First-principles data

At the r²SCAN level, Ga5BP6 (Cm) shows a calculated min. direct gap of 1.861 eV.
At the SevenNet-0 (machine-learned potential) level, strontium calcium bismuth oxide (Sr2Ca2Bi2O) (No. 44) shows a VRH shear modulus G of 12.77 GPa and an E_Hill of 33.29 GPa.
According to PBEsol+U, BaSrMnWO6 (F-43m) (at 12 GPa) has a magnetic moment per atom of 0.5 Bohr magnetons per atom.
At the GFN1-xTB (tight binding) level, thallium titanium sulfide (TlTi5S8) (No. 12) ((001)-plane biaxial strain: +2.4%) shows a cell volume per atom of 18 A^3/atom.
According to r²SCAN, AlTi2C MAX phase (under 3 GPa) has a cell volume per atom of 14 A^3/atom.
At the PBE+D3(BJ) level, Sc2TeSe (No. 156) ((0001)-plane biaxial strain: +1.6%) shows a cell parameter a of 3.906 Å, a unit cell dimension c of 22.07 Å, a density ρ of 5.065 g/cc, an average nearest-neighbor distance ⟨d_NN⟩ of 2.779 Å, a shortest Se–X distance (X in the first shell) of 2.619 Å and a longest Se–neighbour distance in the first coordination sphere of 2.834 Å.
As measured, unstrained PtGe (Pnma) has a band gap of 0 eV (a metal, no gap). At the PBE level, MnP-type PtGe (Pnma) (+2% uniaxial strain along [010], other dimensions held) shows a calculated energy gap of 0.0 eV.
According to r²SCAN, CsKNb2O6 (P4/mmm) has a cell volume per atom of 13 A^3/atom.